Calculated properties

We ran r2SCAN on BaAg2Te2 in I4/mmm and found that its crystal density is 6.83 g/cm3, its energy relative to competing phases is 37 meV atom⁻¹ and its atomization energy per atom is 3.35 eV per atom. When Ca2YNbO6 in P21 is calculated with r2SCANh, the formation energy from the elements is -3.4 eV per atom. When Ru2VSb in I4/mmm (no spin) is calculated with r2SCAN, the computed band gap is 0.0 eV. When TlCa2LuO5 in Cmc21 is calculated with r2SCAN, the total magnetic moment per atom is 0.0 μB per atom. We ran r2SCAN on PbBiO2F in Pmn21 and found that its formation energy from the elements is -1.7 eV per atom. We ran r2SCAN+rVV10 on Mn5Co3Si2 in I41md and found that its highest magnetic moment on any atom is 3.25 Bohr magnetons. We ran r2SCAN on PbMnTeO6 in P312 and found that its computed smallest direct gap is 1.97 eV. When Bi2CuO4 (P4/ncc) is measured, the ordered moment is 0.93 μB (for Cu, 1.5 K, neutron powder diffraction). We ran r2SCAN on Bi2CuO4 in Pnnm and found that its highest magnetic moment on any atom is 0.62 Bohr magnetons, its magnetic polarization J is 0.00 T and its E(lowest non-FM order) − E(FM) is -8 meV per magnetic atom.